First-principles data

- AgTaO3 (silver tantalate) (R-3c), interstitial boron atom: DFT (r2SCAN) (remark: may include the filling of a band) binding energy E_b of one inserted B atom -1.97 eV
- beta-NaFeO2-type cadmium germanium nitride: r2SCAN, averaged at 300 K, over all directions average hole effective mass 1.50 m_0
- BaY2S4 (Pnma): the study of doping limits (r2SCAN, against HSE06's band edges) n-type doping limit (E_CBM − E_F) -0.93 eV, p-type doping limit above the VBM -0.14 eV
- Sr5Mn5O13 (P4/m): DFT (r2SCAN) maximum local magnetic moment 3.08 μB, magnetization 0.00 T, ferromagnetic stabilization energy relative to the lowest competing magnetic order -51 meV per magnetic atom
- Ca3Al2P4 (C2/c), (10-1) facet, atoms: as cut: HSE06, as a correction to r2SCAN+rVV10 ionisation energy calculated with HSE06 3.87 eV, EA (HSE06) 1.98 eV
- Y15CoSe16S16 (P1): DFT (r2SCAN) G-modulus 23 GPa, Young's modulus 59 GPa
- CsMo3S3 (P63/m), (0001) surface, slab: large: RPBE (remark: relaxed again to a volume 10% larger than its try's) E_ads(O) from RPBE -1.51 eV
- K2NaInP2 (Ibam), (010) facet: DFT (r2SCAN) ionization energy 2.23 eV
- RhSb3 (Im-3): OFR2 ρ 7.85 g/cm³, D(E_F) 0.00 per eV per atom; vs measured: density = 7.9 g/cm³ (skutterudite, 298 K, X-ray density)
- La3AlCl3 (Pm-3m): r2SCAN+rVV10 net spin moment 0.00 μB/atom
- Ba2SrSeO6 (Fm-3m): DFT (r2SCAN) G-modulus 60 GPa, Young's modulus 154 GPa
- Ca2AuSi3 (Fmmm), (010) facet: DFT (r2SCAN) WF 2.06 eV
- Ba2Bi2O5 (P21/c): DFT (r2SCAN) ρ 7.55 g/cm³, ΔE vs. competing phases -21 meV atom⁻¹, crystal binding energy relative to isolated atoms 4.61 eV atom⁻¹
- GaVF6 (R-3): HSEsol net spin moment 0.25 μB/atom
- Cu7GaAl4 (C2/m): DFT (r2SCAN) bulk elastic modulus 122 GPa
- CaAgBi (P63/mmc): DFT (r2SCAN) volume per atom 27.3 A^3/atom
- Ba2YFe3O8 (P4/mmm): DFT (r2SCAN) maximum local magnetic moment 3.71 μB, magnetization 0.00 T, ferromagnetic stabilization energy relative to the lowest competing magnetic order -308 meV per magnetic atom; vs measured: ordered moment = 3.8 μB (for Fe, 10 K, neutron diffraction)
- Sc2IrO6 (P321), neutral O vacancy, O-rich: DFT (r2SCAN) defect formation energy 3.08 eV
- MgFe2O(AsO4)2 (Pnma), neutral missing oxygen atom, O-rich: r2SCAN+U defect formation energy 1.85 eV
- Zr3GeO (Cmcm): DFT (r2SCAN) surface energy of the most stable facet and termination 1.42 J/m^2, work function ϕ of the energetically favoured termination of the easiest-to-form crystal face 3.67 eV
- CsSmSe2 (R-3m), arsenic-on-selenium substitution: r2SCAN+rVV10, against HSE06's band edges (remark: 4f levels left out) depth of the defect's deepest level from the nearer band edge 1.13 eV, dopant acceptor level above the VBM 1.13 eV
- orthorhombic calcium metagermanate perovskite: DFT (r2SCAN) net spin moment 0.00 μB/atom
- CeMgSn (Pnma): DFT (PBEsol) maximum local magnetic moment 0.98 μB, magnetization 0.19 T, modulus of the electron spin polarization P(E_F) 79 %, ferromagnetic stabilization energy relative to the lowest competing magnetic order 14 meV per magnetic atom; vs measured: ordered moment = 1.45 μB (for Ce, 2 K, neutron powder diffraction)
- NbF4 (niobium tetrafluoride) (I4/mmm): r2SCAN+rVV10 ρ 4.29 g/cm³, ΔE vs. competing phases 20 meV atom⁻¹, crystal binding energy relative to isolated atoms 5.29 eV atom⁻¹; vs measured: density = 4.13 g/cm³ (tetragonal, X-ray density)
- YPd6Hg5 (Cmmm): DFT (r2SCAN) volume per atom 17.9 A^3/atom
- Mo7SiS16 (Cm): hybrid DFT (HSE06) calculated E_gap 0.33 eV
- BaLa3Te4 (R-3m): r2SCAN+rVV10 net spin moment 0.00 μB/atom
- Te2O5 (ditellurium pentoxide) (P21), (001) facet: band alignment in G0W0 (on r2SCAN's bands) ionization energy (G0W0) 8.76 eV, electron affinity χ at the G_0W_0 level 4.86 eV
- Nb18CrGa11 (C2): DFT (PBEsol) formation enthalpy -0.32 eV atom⁻¹
- Ta3Se4 (P63/m), (10-10) facet: DFT (r2SCAN) E_surf 0.61 J/m^2
- Ca2Nd2FeNb3O14 (P2/c), interstitial silver atom: r2SCAN+U (remark: 4f moments left out) binding energy E_b of one inserted Ag atom -3.33 eV, relaxation volume Ω_rel of an interstitial silver atom 19.8 Å^3, Δμ_tot of the cell upon incorporation of a single Ag atom 1 μB
- antipovite (Cu5O2(PO4)2): r2SCAN+U formation enthalpy -1.54 eV atom⁻¹